hexagonal ordered Hg₀.₅Cd₀.₅S in #186 by HSE06@PBE → computed bandgap energy 1.1 eV
orthorhombic Pd₈PtFe₂Mn in #25 by DFT-LDA → computed bandgap energy 0.0 eV
α-GeTe in R3m by r²SCAN+rVV10 → computed bandgap energy 0.5 eV; vs measured: band gap = 0.6 eV (distorted rock salt)
orthorhombic NiSrOTe in #63 by r²SCAN+SOC → computed bandgap energy 0.0 eV